Calculated properties

At the LDA+SOC level, WMoS2Se2 (P3m1) shows a calculated smallest direct gap of 1.238 eV. Experiment gives WMoS2Se2 (alloy, P63/mmc) an optical gap of 1.74 eV (nanostructure, UV-Vis absorbance). According to r²SCAN, Au4SnIn (R3) (at 8 GPa) has an electronic DOS in a window of about ±0.2 eV centered on the Fermi energy of 0.274 states/eV per atom. At the GGA-PBEsol level, NbZr3O8 (Pmmm) shows an E_f of -3.19 eV per atom. According to GGA-PBE, OsAl2 (I4/mmm) (-1.6% biaxial strain in the (001) plane) has a lowest optical phonon frequency at Γ (imaginary shown as negative) of 253.5 1/cm.